Computed values

At the DFT-PBEsol level, cubic GaAs shows a volume of 22.7 Å^3/atom. As measured, it has a volume of 22.59 Å³/atom (diffraction).
At the DFT-PBEsol level, CsK2Br3 in I4/mmm shows a bulk modulus B of 14 GPa.
According to DFT-HSE06, Rb2CdSnBr6 in R3 has a computed lowest direct band-gap energy E_dir of 2.935 eV.
According to evGW@r2SCAN, rutile GeO2 in P42/mnm (+1.6% uniaxial strain along [001], other dimensions held) has a computed lowest direct band-gap energy E_dir of 4.472 eV. Measurements on unstrained GeO2 (rutile, P42/mnm) find a band gap of 4.68 eV.
At the DFT-HSE06 level, Na2PdClBr3 in Amm2 shows a computed lowest direct band-gap energy E_dir of 2.105 eV.
According to r2SCAN+SOC, Pd2AgCu3 in P4/mmm has an E_form of -0.07 eV per atom.
According to PBEsol0+SOC, CdZn3SnO6 in R3m has a computed bandgap of 2.11 eV.
According to MACE-MPA-0 (machine-learned potential), AuCu6Ge in P-6m2 (remark: without LO-TO splitting) has a highest phonon wavenumber at q = 0 (without LO–TO splitting) of 208 1/cm.
At the DFT-PBEsol level, RbHS in Cmcm ((001)-plane biaxial strain: -2%) (remark: without LO-TO splitting) shows a highest phonon wavenumber at q = 0 (without LO–TO splitting) of 2525 1/cm.
According to PET-OMAD-S (machine-learned potential), SrMg2SbBi in P3m1 has a VRH shear modulus G of 22.62 GPa, an E_VRH of 56.05 GPa, an elastic constant C11 of 66.94 GPa, an elastic constant C12 of 21.97 GPa, an elastic constant C13 of 22.31 GPa and an elastic constant C33 of 55.68 GPa.
According to DFT-PBEsol, PbCdSn2S4 in C2/m (remark: doubtful: the gap is so narrow that the bands may be inverted) has an electron effective mass of 0.25 mₑ.
According to DFT-r2SCAN, CaCuF4 in P21/c has a wavenumber of the lowest-lying optical phonon at the Brillouin zone centre (negative if imaginary) of 39.05 1/cm.
According to TM, CsLiCdS2 in I-4m2 has a reciprocal of the direction-averaged inverse hole effective mass of 0.781 mₑ.
At the DFT (LDA) level, SrRhCoAs2 in I-4m2 shows an electronic density of states near the Fermi level (within about 0.4 eV) of 0.775 states/eV per atom.
According to LDA (VWN), CuPt in P4/nmm has an electronic density of states near the Fermi level (within about 0.2 eV) of 0.819 states/eV per atom and an average electron speed at the Fermi level of 4.258 10⁵ m/s.
At the DD-r2SCANH level, InCdBiBr6 in P312 shows a computed bandgap of 4.17 eV.
According to DFT-HSE06, Ga3PAs2 in Cmc21 (lattice parameters set to Al3PAs2 values) has a computed lowest direct band-gap energy E_dir of 1.665 eV.
According to DFT-PBEsol, BeCdGe2P4 in I-4 has an E_form of -0.15 eV per atom.
At the DFT-PBEsol level, CdBe4S2Se3 in Imm2 (ε_[010] = -1.5%, uniaxial) (remark: without LO-TO splitting) shows a highest phonon wavenumber at q = 0 (without LO–TO splitting) of 605 1/cm.
According to DFT-r2SCAN, ordered Mg0.5Cd0.5S0.25Te0.75 in Cm has a lattice constant a of 14.86 Å, a b of 4.467 Å, a c of 7.734 Å, a density of 4.528 g/cm³, an avg. NN distance rNN of 2.661 Å and a conventional unit-cell parameter β of 100.4 °.
At the r2SCAN+SOC level, Sc2ZrIn in Pmm2 shows an E_form of -0.27 eV per atom.
According to DFT-HSE06, CsInCl2 in C2/c has a computed lowest direct band-gap energy E_dir of 3.229 eV.
According to GW (G0W0@HSE06), Sn2TiS3Se3 in P3m1 (P = 2 GPa) has a computed lowest direct band-gap energy E_dir of 1.361 eV.
At the vdW-DF-cx level, HfSeH2 in R3m shows an E_form of -0.89 eV per atom.
At the DFT-r2SCAN level, ordered CdS0.6Se0.2Te0.2 in Imm2 shows a computed bandgap of 0.93 eV.
At the HSE06+D3(BJ) level, monoclinic GaTe in C2/m (+3% uniaxial strain along [010]) shows a computed lowest direct band-gap energy E_dir of 1.399 eV. Experiment gives unstrained GaTe (layered, C2/m) a band gap of 1.8 eV (0 K).
At the DFT-r2SCAN level, TaWGe in P4/nmm shows a volume of 16.4 Å^3/atom.
At the MACE-MPA-0 (machine-learned potential) level, MgZn6Se5Te2 in R3m (remark: without LO-TO splitting) shows a highest phonon wavenumber at q = 0 (without LO–TO splitting) of 310 1/cm.
According to DFT-r2SCAN, BaCu2S2 in P-3m1 has a wavenumber of the lowest-lying optical phonon at the Brillouin zone centre (negative if imaginary) of 56.61 1/cm.
At the DFT-PBEsol level, Li2AgSn in Fm-3m (on the lattice of Rh2AgSn) shows an electronic density of states near the Fermi level (within about 0.2 eV) of 0.267 states/eV per atom, an average electron speed at the Fermi level of 11.23 10⁵ m/s, a direction-averaged ωp of 7.496 eV and a bulk resistivity × MFP, directional mean of 9.739 10⁻¹⁶ Ω m².
According to DFT-HSE06, La3LuO6 in P3m1 (P = 15 GPa) has a volumetric strain of -9.507 %.
At the rMGGAC level, Cs4TeHI in I4mm shows an electron effective mass of 0.48 mₑ.